Q: What does PBE give for Zr₂GeSiO₈ (I-4) (-1.2% uniaxial strain along [001])?
A: The theoretical band-gap energy is 4.13 eV.

Q: What does rVV10 give for Ga₂TeSe (R3m)?
A: The E_f is -0.42 eV per atom.

Q: What does PBE give for RbC₈ (Fddd)?
A: The cell volume per atom is 13.7 A^3/atom.

Experimentally, Li3OBr (Pm-3m) has a volume of 13.35 Å³/atom (diffraction).
Q: What does PBE+D3 give for antiperovskite Li3OBr (Pm-3m)?
A: The cell volume per atom is 12.1 A^3/atom.

Q: What does LDA give for ScInAl₂N₄ (I-4) (-3% biaxial strain in the (001) plane, other dimensions held)?
A: The total energy per atom referenced to zero strain is 28.20 meV atom⁻¹ and the mean in-plane normal stress in the tension-positive convention is -13.18 GPa.

Task: estimate the SevenNet-0 (machine-learned potential) result for InCu₃O₂ (Cmme).
Answer: cell volume per atom 15.5 A^3/atom

Q: What does LDA give for GaAlSb₂ (Cm) (-1.6% uniaxial strain along [001])?
A: The largest Ga–ligand distance in the first coordination shell is 2.630 angstrom and the ⟨ε⊥⟩ is 0.488 %.

Q: What does PBE+D3(BJ) give for CoSnH3 (Cmcm) (+1.5% uniaxial strain along [001])?
A: The cell parameter a is 3.222 angstrom, the unit-cell parameter b is 13.18 angstrom, the unit-cell parameter c is 4.755 angstrom, the crystal density is 5.944 g/cm^3, the average nearest-neighbour interatomic distance is 1.482 angstrom and the minimum distance from H to its nearest neighbors is 0.919 angstrom.

Q: What does r²SCAN give for Ca2BiNbO6 (P4/mmm) (remark: doubtful: it includes the strain energy of another functional's geometry)?
A: The E_f is -2.33 eV per atom.

Q: What does PBE+D3 give for Ge₃Si₃N₈ (Cc) (remark: doubtful)?
A: The harmonic average of the effective mass of holes over crystal directions is 1.504 m_0.

Task: estimate the PET-OMAD-S (machine-learned potential) result for NaInGeS₄ (P6₃) (at 2 GPa).
Answer: cell volume per atom 26.7 A^3/atom

Task: estimate the PBE result for InGaBSb3 (Cm) (+1% uniaxial strain along [010]).
Answer: cell parameter a 22.76 angstrom, unit-cell parameter b 4.239 angstrom, unit-cell parameter c 6.886 angstrom, crystal density 5.604 g/cm^3, average nearest-neighbour interatomic distance 2.520 angstrom and minimum distance from In to its nearest neighbors 2.776 angstrom